Simulation summary

Formula; Space group; System; Theory; Result; measured
Sc2InGaN4; I4/mmm; Ti substitutional on Ga, 1 in every 4 substituted; PBE; "lattice constant a 4.556 Å; lattice constant c 8.960 Å; mean distance from the doped site to its 6 nearest neighbours 2.149 Å; change in volume per atom 1.030 %"; -
Na2Zn2CSe; P4mm; -; PBEsol; "lattice constant a 3.840 Å; lattice constant c 7.116 Å; density 4.238 g/cm³; mean distance to the nearest neighbour 2.448 Å; mean distance from C to its 4 nearest neighbours 2.072 Å"; -
Ti2CN; Pmmn; Pb substitutional on Ti (next to 2 C and 4 N), 6.25% Pb-doped; r2SCAN; "lattice constant a 3.059 Å; lattice constant b 4.321 Å; lattice constant c 6.139 Å; mean distance from the doped site to its 6 nearest neighbours 2.260 Å; change in volume per atom 3.595 %"; -
Ga3PAsSb; P3m1; -; PBE; "lattice constant a 4.119 Å; lattice constant c 10.11 Å"; -
In3PSb2; P3m1; Ge substitutional on Sb (site 2 of 2), 25% Ge-doped; r2SCAN; "lattice constant a 4.399 Å; lattice constant c 11.05 Å; mean distance from the doped site to its 4 nearest neighbours 2.673 Å; change in volume per atom -3.362 %"; -
SnGeO4; P21/c; -; PBEsol; "lattice constant a 4.911 Å; lattice constant b 4.907 Å; lattice constant c 4.927 Å; density 7.153 g/cm³; mean distance to the nearest neighbour 1.925 Å; β of the conventional cell 93.25 °"; -
anti-Th3P4-type La4Sb3; -; Pb substitutional on Sb, 8.33% Pb-doped; PBEsol; "lattice constant a 9.586 Å; mean distance from the doped site to its 8 nearest neighbours 3.350 Å; change in volume per atom 0.575 %"; -
SrTiGeO5; P21/c; -; PBEsol; "lattice constant a 6.789 Å; lattice constant b 9.048 Å; lattice constant c 7.223 Å"; a = 6.785 Å (298 K, powder X-ray diffraction, on the paper's own axes)
Al2Ir; P4/mmm; Ni substitutional on Ir, 1 in every 8 substituted; PBE; "lattice constant a 4.282 Å; lattice constant c 2.791 Å; mean distance from the doped site to its 10 nearest neighbours 2.571 Å; change in volume per atom -1.074 %"; -
TaWMoN3; P3m1; C substitutional on N (next to 3 Mo and 3 W), 1 in every 12 substituted; PBEsol; "lattice constant a 2.884 Å; lattice constant c 8.538 Å; mean distance from the doped site to its 6 nearest neighbours 2.168 Å; change in volume per atom 0.127 %"; -
CdZnSSe; P3m1; Br substitutional on S (next to 4 Zn), 12.5% Br-doped; PBE; "lattice constant a 4.159 Å; lattice constant c 13.69 Å; mean distance from the doped site to its 4 nearest neighbours 2.788 Å; change in volume per atom 3.363 %"; -
ruthenium monoaluminide (RuAl); P4/mmm; Ga substitutional on Al, 12.5% Ga doping, +3% biaxial strain in the (001) plane; PBEsol; "lattice constant a 3.065 Å; lattice constant c 2.900 Å; mean distance from the doped site to its 14 nearest neighbours 2.779 Å; change in volume per atom -0.036 %"; -
Sr2ZrTiO6; I4/m; -; r2SCAN; "lattice constant a 5.642 Å; lattice constant c 8.104 Å; density 5.281 g/cm³; mean distance to the nearest neighbour 2.107 Å; shortest distance between two atoms 1.964 Å"; -
wurtzite CdS; P63mc; -; PBEsol; "lattice constant a 4.118 Å; lattice constant c 6.703 Å; density 4.874 g/cm³; mean distance to the nearest neighbour 2.518 Å; shortest distance between two atoms 2.518 Å"; a = 4.136, c = 6.714 Å (hexagonal, 300 K), density 4.819 g/cm³ (greenockite)
Ge3Si3N8; Pm; C substitutional on N (site 1 of 8), 6.25% C-doped; PBEsol; "lattice constant a 7.924 Å; lattice constant b 3.003 Å; lattice constant c 7.950 Å; mean distance from the doped site to its 3 nearest neighbours 1.846 Å; change in volume per atom 1.387 %"; -
Al2ZnO4 spinel; -; -; PBE; "lattice constant a 8.177 Å; density 4.454 g/cm³; mean distance to the nearest neighbour 1.939 Å; mean distance from Zn to its 4 nearest neighbours 1.975 Å"; a = 8.085 Å (gahnite, spinel, 299 K, X-ray diffraction), density 4.55 g/cm³ (gahnite, given as specific gravity)
In4P2NSb; Pmm2; Sn substituting for In (next to 2 N), 12.5% Sn; PBE; "lattice constant a 4.155 Å; lattice constant b 4.212 Å; lattice constant c 11.78 Å; mean distance from the doped site to its 2 nearest neighbours 2.277 Å; change in volume per atom 0.554 %"; -
Ga6AsSb5; Cm; -; r2SCAN; "lattice constant a 18.61 Å; lattice constant b 4.291 Å; lattice constant c 8.582 Å; density 5.488 g/cm³; mean distance to the nearest neighbour 2.589 Å; β of the conventional cell 103.3 °"; -
zinc-blende SiGe; F-43m; Ga substituting for Si, 6.25% Ga; PBE; "lattice constant a 5.622 Å; mean distance from the doped site to its 4 nearest neighbours 2.464 Å; change in volume per atom 0.506 %"; -
Li2Si; R-3m; Ge substitutional on Si, 1 in every 8 substituted; r2SCAN; "lattice constant a 4.344 Å; lattice constant c 18.47 Å; mean distance from the doped site to its nearest neighbour 2.316 Å; change in volume per atom 0.379 %"; -
K4BePAs; R3m; -; PBE; "lattice constant a 5.646 Å; lattice constant c 25.63 Å; density 1.910 g/cm³; mean distance to the nearest neighbour 2.782 Å; shortest distance between two atoms 1.993 Å"; -
WMoSe2Te2; P3m1; -; PBE+D3(BJ); "lattice constant a 3.387 Å; lattice constant c 13.26 Å"; -
HfO2; -; (100) film, about 10 Å thick; PBE; "lattice constant a 3.224 Å; lattice constant b 4.860 Å; mean distance to the nearest neighbour 2.008 Å; height between the outermost atoms 9.267 Å"; -
TiVAl2O6; R-3; Hf substitutional on Ti, 1 in every 4 substituted; PBEsol; "lattice constant a 4.969 Å; lattice constant c 14.34 Å; mean distance from the doped site to its 6 nearest neighbours 2.061 Å; change in volume per atom 1.958 %"; -
InGaSe2; P63mc; Br substitutional on Se (next to 3 Ga), 25% Br doping, -1.5% biaxial strain in the (0001) plane; PBE+D3(BJ); "lattice constant a 3.832 Å; lattice constant c 16.63 Å; mean distance from the doped site to its 3 nearest neighbours 2.783 Å; change in volume per atom 0.567 %"; -
fcc copper; -; Ag substitutional, 1 in every 27 substituted; r2SCAN; "lattice constant a 3.603 Å; mean distance from the doped site to its 12 nearest neighbours 2.591 Å; change in volume per atom 2.035 %"; -
ScInF6; R-3; -; PBEsol; "lattice constant a 5.632 Å; lattice constant c 14.14 Å; density 3.510 g/cm³; mean distance to the nearest neighbour 2.017 Å; shortest distance between two atoms 2.009 Å"; -
NaLiNb2O6; R3; -; PBEsol; "lattice constant a 5.339 Å; lattice constant c 13.81 Å"; -
ZrTiSn2S8; P3m1; -; PBE+D3(BJ); "lattice constant a 3.590 Å; lattice constant c 22.80 Å"; -
strontium pyrotantalate (Sr2Ta2O7); Fd-3m; -; PBE; lattice constant a 10.72 Å; -
PdSeS; Pca21; -; PBEsol; "lattice constant a 7.574 Å; lattice constant b 5.703 Å; lattice constant c 5.601 Å"; -
nevskite (bismuth monoselenide); P-3m1; -; PBE+D3(BJ); "lattice constant a 4.221 Å; lattice constant c 22.64 Å"; a = 5.99 Å (298 K)